{"compound": "O8Si2SnZr", "space_group": "#119", "method": "PBE", "theoretical smallest direct gap [eV]": 2.918}
{"compound": "defect chalcopyrite Al2CdTe4", "space_group": "#82", "system": "+3% biaxial strain parallel to (001), zero out-of-plane strain", "method": "RPBE+D3", "theoretical smallest direct gap [eV]": 1.852}
{"compound": "rock-salt AlN", "experiment": "a = 4.045 Å (powder); AlN (point group 6mm, P63mc): density = 3.26 g/cm³", "method": "PBEsol", "lattice constant a [Å]": 4.055, "density [g/cm³]": 4.084, "mean distance to the nearest neighbour [Å]": 2.027, "shortest distance from N to its first shell of neighbours [Å]": 2.027, "longest distance from N to its first shell of neighbours [Å]": 2.027}
{"compound": "AgAsO2", "space_group": "#5", "system": "+0.5% strain applied along the [001] axis", "method": "PW91", "energy relative to the unstrained cell [meV/atom]": 0.063, "uniaxial stress, positive in tension [GPa]": 0.219}
{"compound": "ilmenite-type MgGeO3", "space_group": "R-3", "system": "+0.75% uniaxial strain along [11-20]", "method": "rigid-ion Morse (force field)", "energy relative to the unstrained cell [meV/atom]": 0.522, "uniaxial stress, positive in tension [GPa]": 2.251}
{"compound": "NiAs-type MgTe", "system": "+2% equibiaxial strain in (10-10)", "method": "r2SCAN", "lowest optical phonon at the zone centre (negative if imaginary) [cm⁻¹]": 85.95}
{"compound": "Nd2Cu9Mn3P7 (neodymium copper manganese phosphide)", "space_group": "#6", "experiment": "Nd2Cu9Mn3P7 (P-6): volume = 14.72 Å³/atom (173 K, diffraction)", "method": "PBE", "volume [Å³ per atom]": 14.5}
{"compound": "RuCoNi intermetallic", "space_group": "#11", "system": "+1% equibiaxial strain in (100)", "method": "CHGNet 0.3.0 (machine-learned potential)", "volume [Å³ per atom]": 12.0}